LaAg5Zn7 [C2]; PET-OMAD-S (machine-learned potential); average volume per atom 17.1 Å³ per atom
monoclinic Nb<sub>2</sub>Rh<sub>2</sub>AsP [P2<sub>1</sub>/m, No. 11]; BEEF-vdW; average volume per atom 15.1 Å³ per atom
orthorhombic Sc<sub>5</sub>AlN<sub>6</sub> [Cmmm, No. 65]; PET-OMAD-S (machine-learned potential); average volume per atom 10.7 Å³ per atom
triclinic Cu<sub>2</sub>HgSnS<sub>2</sub>Se<sub>2</sub> [P1, No. 1]; DFT (PBEsol); average volume per atom 22.5 Å³ per atom
Ca2IrZn6 [P-3m1]; r2SCAN meta-GGA; average volume per atom 17.8 Å³ per atom
CaTiF6 [R-3m]; HSE06 hybrid DFT; average volume per atom 12.3 Å³ per atom
tetragonal KVH<sub>2</sub>Cl<sub>2</sub> [P4/mmm, No. 123]; DFT (PBEsol); average volume per atom 17.6 Å³ per atom
IrAu2Zn6 [C2/m]; SevenNet-l3i5 (machine-learned potential); average volume per atom 15.2 Å³ per atom
tetragonal Mg<sub>2</sub>Cd<sub>3</sub>Se<sub>2</sub>Te<sub>3</sub> [I-4m2, No. 119]; PET-OMat-S+D3(BJ) (machine-learned potential); average volume per atom 31.5 Å³ per atom
In2Ga3BAs6 [Pm]; DFT-LDA; average volume per atom 22.2 Å³ per atom
K2NiF4-type Sr<sub>2</sub>RuO<sub>4</sub>; DFT (PBEsol); average volume per atom 13.3 Å³ per atom; vs experiment: volume = 13.55 Å³/atom (100 K, diffraction)
monoclinic TiGeO<sub>4</sub> [P2<sub>1</sub>/c, No. 14]; DFT (PBEsol); average volume per atom 10.0 Å³ per atom
tetragonal FePt<sub>4</sub>Ni<sub>4</sub> [I4/mmm, No. 139]; DFT (PBEsol); average volume per atom 12.7 Å³ per atom
cubic BeTe [F-43m, No. 216]; AM05; average volume per atom 22.2 Å³ per atom
rhombohedral NaInSe<sub>2</sub> [R-3m, No. 166]; PET-OMat-S (machine-learned potential); average volume per atom 25.0 Å³ per atom; vs experiment: volume = 23.79 Å³/atom (diffraction)
rhombohedral Pd<sub>3</sub>Zn<sub>2</sub>Al<sub>2</sub> [R-3m, No. 166]; r2SCAN meta-GGA; average volume per atom 15.2 Å³ per atom